{"formula": "MgAl2O4", "sg": "I4/mmm", "xc": "DFT-r2SCAN", "mass per unit volume [g/cc]": 3.448, "mean nearest-neighbour distance [angstrom]": 1.752, "a [angstrom]": 3.701, "c-axis lattice parameter [angstrom]": 10.01, "average Al-site bond length (first coordination sphere) [angstrom]": 1.678, "lab value": "MgAl2O4 (spinel, Fd-3m): density 3.6 g/cm³ (296 K)"}
{"formula": "ceria (CeO2)", "sg": "I41/amd, no. 141", "xc": "DFT-PBE", "mass per unit volume [g/cc]": 5.227, "mean nearest-neighbour distance [angstrom]": 2.247, "a [angstrom]": 4.312, "c-axis lattice parameter [angstrom]": 11.77, "shortest interatomic distance involving Ce [angstrom]": 2.247, "lab value": "CeO2 (Fm-3m): density 7.13 g/cm³ (298 K)"}
{"formula": "Ga5P3Sb2", "sg": "R3m", "xc": "DFT-r2SCAN", "mass per unit volume [g/cc]": 4.830, "mean nearest-neighbour distance [angstrom]": 2.415, "a [angstrom]": 4.048, "c-axis lattice parameter [angstrom]": 49.78, "average nearest-neighbor distance at the 4-coordinate Ga site [angstrom]": 2.486}
{"formula": "Li2P3", "sg": "C2/m, no. 12", "xc": "PBE+D3(BJ)", "mass per unit volume [g/cc]": 1.980, "mean nearest-neighbour distance [angstrom]": 2.263, "a [angstrom]": 5.838, "b-axis length [angstrom]": 15.16, "c-axis lattice parameter [angstrom]": 4.409, "β angle of the conventional unit cell [°]": 113.3}
{"formula": "In3GaSbAs3", "sg": "R3m, no. 160", "xc": "DFT-PBE", "mass per unit volume [g/cc]": 5.311, "mean nearest-neighbour distance [angstrom]": 2.634, "a [angstrom]": 4.381, "c-axis lattice parameter [angstrom]": 42.91, "average nearest-neighbor distance at the 4-coordinate Sb site [angstrom]": 2.732}
{"formula": "CdMg3S4", "sg": "P4mm, no. 99", "xc": "rev-vdW-DF2", "mass per unit volume [g/cc]": 2.483, "mean nearest-neighbour distance [angstrom]": 2.496, "a [angstrom]": 7.017, "c-axis lattice parameter [angstrom]": 4.259, "average nearest-neighbor distance at the 4-coordinate Mg site [angstrom]": 2.488}
{"formula": "CdTaSb2", "sg": "P3m1, no. 156", "xc": "DFT-PBE", "mass per unit volume [g/cc]": 7.169, "mean nearest-neighbour distance [angstrom]": 2.801, "a [angstrom]": 4.470, "c-axis lattice parameter [angstrom]": 7.187, "average nearest-neighbor distance at the 4-coordinate Ta site [angstrom]": 2.811}
{"formula": "Ta3NbC4", "sg": "P2/c", "xc": "DFT-PBEsol", "mass per unit volume [g/cc]": 12.95, "mean nearest-neighbour distance [angstrom]": 2.211, "a [angstrom]": 5.446, "b-axis length [angstrom]": 6.275, "c-axis lattice parameter [angstrom]": 5.445, "β angle of the conventional unit cell [°]": 109.6}
{"formula": "LuS", "sg": "P63/mmc", "xc": "DFT-PBEsol", "mass per unit volume [g/cc]": 8.972, "mean nearest-neighbour distance [angstrom]": 2.686, "a [angstrom]": 3.624, "c-axis lattice parameter [angstrom]": 6.736, "shortest interatomic distance involving Lu [angstrom]": 2.686}
{"formula": "L21 VCo2Sn", "xc": "DFT-PBEsol", "mass per unit volume [g/cc]": 9.133, "mean nearest-neighbour distance [angstrom]": 2.570, "a [angstrom]": 5.936, "average nearest-neighbor distance at the 8-coordinate Co site [angstrom]": 2.570, "lab value": "a = 5.98 Å"}
{"formula": "TaCr5N6", "sg": "P-6m2, no. 187", "xc": "DFT-PBE", "mass per unit volume [g/cc]": 8.415, "mean nearest-neighbour distance [angstrom]": 2.051, "a [angstrom]": 2.746, "c-axis lattice parameter [angstrom]": 15.86, "average nearest-neighbor distance at the 6-coordinate Cr site [angstrom]": 2.041}
{"formula": "CuAu-I AlGaAs2", "xc": "DFT-PBE", "mass per unit volume [g/cc]": 4.325, "mean nearest-neighbour distance [angstrom]": 2.484, "a [angstrom]": 4.062, "c-axis lattice parameter [angstrom]": 5.736, "average nearest-neighbor distance at the 4-coordinate As site [angstrom]": 2.486}
{"formula": "GeC3O8", "sg": "C2", "xc": "DFT-PBEsol", "mass per unit volume [g/cc]": 3.702, "mean nearest-neighbour distance [angstrom]": 1.407, "a [angstrom]": 5.894, "b-axis length [angstrom]": 5.886, "c-axis lattice parameter [angstrom]": 6.120, "β angle of the conventional unit cell [°]": 90.31}
{"formula": "cesium bismuthide (Cs3Bi)", "sg": "P63/mmc, no. 194", "xc": "DFT-r2SCAN", "mass per unit volume [g/cc]": 4.592, "mean nearest-neighbour distance [angstrom]": 3.960, "a [angstrom]": 8.838, "c-axis lattice parameter [angstrom]": 6.497, "average nearest-neighbor distance at the 6-coordinate Bi site [angstrom]": 3.971, "lab value": "Cs3Bi (cubic, Fd-3m): density 5.01 g/cm³ (calculated density)"}
{"formula": "LuInO3", "sg": "R-3", "xc": "DFT-r2SCAN", "mass per unit volume [g/cc]": 8.442, "mean nearest-neighbour distance [angstrom]": 2.152, "a [angstrom]": 5.589, "c-axis lattice parameter [angstrom]": 14.74, "average nearest-neighbor distance at the 6-coordinate Lu site [angstrom]": 2.242, "lab value": "LuInO3 (P63cm): density 8.3 g/cm³"}
{"formula": "rock salt niobium carbide", "xc": "DFT-r2SCAN", "mass per unit volume [g/cc]": 7.745, "mean nearest-neighbour distance [angstrom]": 2.240, "a [angstrom]": 4.481, "average nearest-neighbor distance at the 6-coordinate Nb site [angstrom]": 2.240, "lab value": "density 7.8 g/cm³ (face-centred cubic), a = 4.47 Å (fcc, 298 K)"}